Simulation summary

Within r²SCAN, Ag2ZnSnTe4 [I-4] is found to have a volume per atom of 32 Å³/atom. Experimentally, CoSi2 (Fm-3m) at ambient pressure has a volume of 12.87 Å³/atom (diffraction). Within HSE, CoSi2 [I4/mcm] (pressurized to 1.5 GPa) is found to have a volume per atom of 12 Å³/atom. Within GGA-PBEsol, Y5SbBi4 [Immm] is found to have a lowest zone-center optical phonon frequency (negative if imaginary) of 40.29 cm^-1. Within TM, ordered CdS0.5Se0.5 [I4_1/amd] is found to have a volume per atom of 21 Å³/atom. Within PET-OMat-S (machine-learned potential), rhombohedral KNbO3 [R3m] (-0.5% biaxial strain in the (10-10) plane) is found to have a strain energy Es of 0.151 meV atom⁻¹ and an average in-plane normal stress (+ tensile, − compressive) of -0.194 GPa. Within optB86b-vdW, TaMo5 [Cmmm] is found to have a calculated bandgap of 0.0 eV. Within GGA-PBEsol, Au3LaGe [Cm] is found to have a calculated bandgap of 0.0 eV. alpha-CF4 [C2/c] was studied in PET-OMAD-S+D3(BJ) (machine-learned potential) (remark: without LO-TO splitting), where its maximum zone-center phonon frequency (no LO-TO splitting) equals 1247 cm^-1. Nb2Ru [P-3m1] was studied in GGA-PBEsol, where its lowest zone-center optical phonon frequency (negative if imaginary) equals 167.8 cm^-1. In the lab, Ir2BaP2 (I4/mmm) shows a = 3.947, c = 12.559 Å (ThCr2Si2-type tetragonal, single crystal, single-crystal X-ray diffraction). Ir2BaP2 [I4/mmm] was studied in r²SCAN, where its crystal density equals 9.698 g/cc, its mean distance to the closest neighbouring atom equals 2.563 angstrom, its a equals 3.958 angstrom, its c lattice constant equals 12.76 angstrom and its ⟨dNN⟩ (P site, 4-fold coordination) equals 2.357 angstrom. W3NbS8 [C2/m] was studied in DFT-LDA (remark: doubtful: it includes the strain energy of another functional's geometry), where its mixing energy relative to NbS2 and WS2 in the P-3m1 structure equals -8.308 meV atom⁻¹. BiRbFr2F6 [Fm-3m] was studied in HSE12, where its polycrystalline Poisson's ratio ν (Hill average) equals 0.331. Within HSE, AlNiSr2 [R3m] is found to have a calculated bandgap of 0.0 eV. Al3Sc [R-3m] was studied in WC, where its near-Fermi-level density of states (DOS, window half-width ≈ 0.4 eV) equals 0.341 states/eV per atom. Hf3Sr2S8 [C2/m] (pressurized to 6 GPa) was studied in rSCAN, where its calculated lowest direct band-gap energy E_dir equals 1.975 eV. NaCl-type BaO was studied in DFT-LDA, where its volume per atom equals 20 Å³/atom. ZrHfCS [P-6m2] was studied in HSE, where its volume per atom equals 15 Å³/atom. Within GGA-PBEsol, tau-MnAl [P4/mmm] is found to have a lowest zone-center optical phonon frequency (negative if imaginary) of 298.1 cm^-1. ordered In0.8Ga0.2P0.8Sb0.2 [Imm2] (pressurized to 4.5 GPa) was studied in GFN1-xTB (tight binding), where its volume per atom equals 25 Å³/atom. Cu3Y3SiGe2 [P-62m] was studied in optPBE-vdW, where its near-Fermi-level density of states (DOS, window half-width ≈ 0.2 eV) equals 0.132 states/eV per atom. Ga2HfMg [P4/mmm] was studied in r²SCAN, where its in-plane ρλ product equals 13.95 10⁻¹⁶ Ω m² and its ρ × λ parallel to the c axis equals 13.09 10⁻¹⁶ Ω m². Within PET-OMAD-S (machine-learned potential), SnTiS3Se [C2/m] is found to have a lowest zone-center optical phonon frequency (negative if imaginary) of -48.22 cm^-1. Within GGA-PBEsol, Sc2Ba3S6 [I4/mmm] (at the lattice parameters of Ba3Lu2S6) is found to have a lowest zone-center optical phonon frequency (negative if imaginary) of 36.13 cm^-1. Within r²SCAN, PdCu2Ti3 [P4/mmm] (at the lattice parameters of Ti3Ir2Pd) is found to have a ρ × λ parallel to the c axis of 22.15 10⁻¹⁶ Ω m².